tetragonal barium iron niobate (P4/mmm, tetragonal) was studied in PET-OMat-S (machine-learned potential) (remark: not the ground state), where its incompressibility equals 139 GPa. Within PBEsol, orthorhombic sodium iron trifluoride (Cmcm, orthorhombic) (ferromagnetic order) is found to have a lattice parameter a of 2.923 Å, a lattice constant b of 10.47 Å, a c-axis lattice parameter of 7.454 Å, a D$_{calc}$ of 3.955 g cm⁻³ and a mean distance to the closest neighbouring atom of 2.105 Å. Measurements on NaFeF3 (Cmcm) find a = 3.138, b = 10.209, c = 7.459 Å (300 K, diffraction, on the paper's own axes). monoclinic Cd$_{3}$MgS$_{2}$Se$_{2}$ (Cm, monoclinic) was studied in PW91, where its harmonic mean of the directional hole effective masses equals 0.304 mₑ. hexagonal sodium cadmium tin oxide Na$_{2}$CdSnO$_{4}$ (P-6m2, hexagonal) was studied in MACE-MPA-0 (machine-learned potential) (remark: without LO-TO splitting), where its ω$_{max}$(Γ) equals 613 cm-1. monoclinic In$_{3}$P$_{2}$As (Cc, monoclinic) (under uniaxial strain of +0.5% in the [001] direction) was studied in GFN1-xTB (tight binding), where its E(ε) − E(0) equals 0.126 meV/atom and its uniaxial stress σ (positive in tension) equals 0.302 GPa. tetragonal lead tin titanium oxide Pb$_{2}$SnTiO$_{6}$ (P4/mmm, tetragonal) was studied in r²SCAN, where its harmonic mean of the directional hole effective masses equals 0.504 mₑ. η-carbide Ni$_{6}$W$_{6}$C was studied in PBE, where its maximum site-projected spin moment equals 0.000 μ_B. Within PBEsol, BVC2 (R3m) (remark: doubtful: it includes the strain energy of another functional's geometry) is found to have a heat of formation of 0.4 eV/atom. monoclinic ordered Hf$_{0.5}$Zr$_{0.5}$O$_{2}$ (Pc, monoclinic) (16 GPa) was studied in rVV10 (remark: doubtful), where its harmonic mean of the directional hole effective masses equals 1.361 mₑ. tetragonal Ga$_{2}$Sc$_{2}$SbN$_{5}$ (I-4m2, tetragonal) was studied in SevenNet-l3i5 (machine-learned potential), where its elastic stiffness constant C$_{11}$ equals 209.8 GPa, its elastic stiffness constant C$_{12}$ equals 79.29 GPa, its elastic stiffness constant C$_{13}$ equals 120.5 GPa, its elastic stiffness constant C$_{33}$ equals 191.4 GPa and its elastic stiffness constant C$_{44}$ equals -538.8 GPa. Within PBE, PbZnTe2 (R-3m) (remark: doubtful: it includes the strain energy of another functional's geometry) is found to have a heat of formation of -0.2 eV/atom. Within MACE-MPA-0 (machine-learned potential), monoclinic molybdenum iron boride MoFeB$_{8}$ (C2/m, monoclinic) (under uniaxial strain of -0.75% in the [010] direction) is found to have an E(ε) − E(0) of 0.558 meV/atom and a uniaxial stress σ (positive in tension) of -2.996 GPa. Within LDA, monoclinic hafnium titanium nitride HfTi$_{5}$N$_{6}$ (C2/m, monoclinic) ((010) in-plane biaxial strain of +0.8%) is found to have a lattice parameter a of 9.997 Å, a lattice constant b of 2.984 Å, a c-axis lattice parameter of 8.535 Å, a D$_{calc}$ of 7.238 g cm⁻³, a mean distance to the closest neighbouring atom of 2.088 Å and a shortest Hf–neighbor distance in the first coordination shell of 2.163 Å. Within LDA, trigonal indium aluminum arsenide In$_{2}$AlAs$_{3}$ (P-3m1, trigonal) is found to have a DOS near E$_{F}$ (about ±0.2 eV) of 0.514 states/eV per atom. Within PET-MAD-S 1.6 (machine-learned potential), trigonal indium gallium aluminum antimonide InGa$_{2}$Al$_{3}$Sb$_{6}$ (P31m, trigonal) (remark: without LO-TO splitting) is found to have an ω$_{max}$(Γ) of 314 cm-1. trigonal ordered Sn$_{0.25}$Si$_{0.25}$Ge$_{0.5}$ (P3m1, trigonal) (P3m1 chemical order, 17% hetero-pairs) was studied in GFN1-xTB (tight binding), where its volume per atom equals 26 Å³/atom. Within r2SCAN+D3(BJ), monoclinic Al$_{3}$PAsSb (Cm, monoclinic) (remark: doubtful: it includes the strain energy of another functional's geometry) is found to have a heat of formation of -0.5 eV/atom. tetragonal ZrSi$_{2}$Ge$_{3}$ (I-4m2, tetragonal) was studied in PBE, where its heat of formation equals 0.2 eV/atom. rhombohedral Ag$_{3}$SbO$_{3}$ (R3c, rhombohedral) was studied in mBJ, where its CBM effective mass equals 1.54 mₑ. Ti2SnO6 (C222) was studied in MACE-MPA-0 (machine-learned potential), where its lowest ω$_{opt}$(Γ) (< 0 if imaginary) equals -58.25 cm-1. Within PBE, monoclinic Ga$_{4}$N$_{3}$As (Cm, monoclinic) is found to have a DOS near E$_{F}$ (about ±0.2 eV) of 0.084 states/eV per atom. Si2CO6 (C2) (+2.4% uniaxial strain along [010]) was studied in PBE+D3, where its CBM effective mass equals 0.55 mₑ. cubic LiPdGa$_{2}$ intermetallic (Fm-3m, cubic) (5 GPa) was studied in SCAN, where its DOS near E$_{F}$ (about ±0.2 eV) equals 0.215 states/eV per atom and its average electron speed at the Fermi level equals 10.99 10⁵ m/s. Within PBEsol, tetragonal Fe$_{6}$PtNi intermetallic (P4/mmm, tetragonal) is found to have a heat of formation of 0.0 eV/atom.